Computed values

MgCdZnSe3 (P3m1) by MACE-MPA-0 (machine-learned potential) (remark: without LO-TO splitting) → ω_max(Γ) 256 cm-1
ZrHfO4 (Pc), +1% biaxial strain in the (100) plane by SevenNet-l3i5 (machine-learned potential) → mean atomic volume 12 Å³/atom
MoW2O9 (P4/mmm), at 6 GPa by DFT (PBE) → volumetric strain -2.499 %
Mg3O2Te (P-3m1) by WC → DOS within ~0.2 eV of EF 0.199 states/eV per atom
Zn3CdSe4 (P3m1) by PET-OMAD-S (machine-learned potential) → mean atomic volume 24 Å³/atom
VHfCN (R3m), -1.5% biaxial strain in the (0001) plane by SevenNet-l3i5 (machine-learned potential) → E_strain 8.538 meV atom⁻¹, half-trace of the in-plane stress tensor (compression negative) -8.819 GPa
BiCd3NAs2 (P-6m2), at 4.5 GPa by rSCAN → DOS within ~0.2 eV of EF 0.159 states/eV per atom
In4Se3S (P3m1), +1.2% biaxial strain in the (0001) plane by PBE0@PBE → computed minimum direct band gap 1.324 eV
W2CuLi2O8 (P-1), +3% uniaxial strain along [100] by PBE+U → maximum local spin moment 0.754 μ_B [experiment: W2CuLi2O8 (P-1): ordered moment = 0.65 μB (for Cu, at 1.5 K, by neutron diffraction, on a polycrystal)]
SnSSe, 2D sheet by revPBE → ionization potential (IP) 6.0 eV
BaSrHf2O6 (P4/mmm), at 4.5 GPa by TPSS (remark: doubtful) → directional harmonic mean hole mass ⟨1/mh*⟩⁻¹ 1.255 m_e
AlNaSi (P4/nmm), on the lattice of NaAlGe by PBE+D3(BJ) (remark: doubtful) → DOS within ~0.2 eV of EF 0.131 states/eV per atom
In3GaSbAs3 (R3m), -1% biaxial strain in the (0001) plane by DFT (PBE) → E_strain 2.041 meV atom⁻¹, half-trace of the in-plane stress tensor (compression negative) -1.085 GPa
LiF by GLLB-SC → computed energy gap 15.0 eV [experiment: band gap = 14.2 eV]
Zr2SrBaO6 (Amm2), -1% biaxial strain in the (001) plane by DFT (PBEsol) (remark: doubtful) → directional harmonic mean hole mass ⟨1/mh*⟩⁻¹ 1.255 m_e
Cu5YBa2S6 (C2/m), -1.5% biaxial strain in the (100) plane by DFT (PBE) → directional harmonic mean hole mass ⟨1/mh*⟩⁻¹ 0.712 m_e, E_strain 3.615 meV atom⁻¹, half-trace of the in-plane stress tensor (compression negative) -1.815 GPa
YRb2Te2F (Cmmm) by MS2 (remark: doubtful: it includes the strain energy of another functional's geometry) → heat of formation -1.6 eV/atom
MoS2, 2D sheet, +1.6% biaxial strain in its plane by DFT (PBE) (remark: without LO-TO splitting) → ω_max(Γ) 454 cm-1
Mg2SiO4 (Fd-3m), -2% biaxial strain in the (001) plane by DFT (PBE) → computed energy gap 5.1 eV [experiment: unstrained Mg2SiO4 (forsterite, Pnma): band gap = 8.7 eV (300 K, normal-incidence specular reflectance)]
Hg4Te3Se (P-43m) by DFT (r2SCAN) → lattice parameter along the a axis 6.484 Å, calculated density 7.700 g/cm^3, average nearest-neighbor distance ⟨dNN⟩ 2.766 Å
BN, sheet, +2% biaxial strain in its plane by DFT (PBE) → average nearest-neighbor distance ⟨dNN⟩ 1.479 Å, geometric thickness (center to center of the outermost atoms) 0.000 Å, shortest bond length from N to its first coordination sphere 1.479 Å, maximum first-shell N–neighbour separation r_max 1.479 Å
β-GaSe (P63/mmc), +2.4% biaxial strain in the (0001) plane by r2SCAN+D3(BJ) → computed minimum direct band gap 0.901 eV [experiment: unstrained GaSe (P63/mmc): smallest direct gap = 1.97 eV (powder, diffuse reflectance)]
ZrSiC2 (R3m) by DFT (PBEsol) → me* 0.49 m_e
In4BP5 (Cm) by PET-OMAD-S (machine-learned potential) → heat of formation -0.1 eV/atom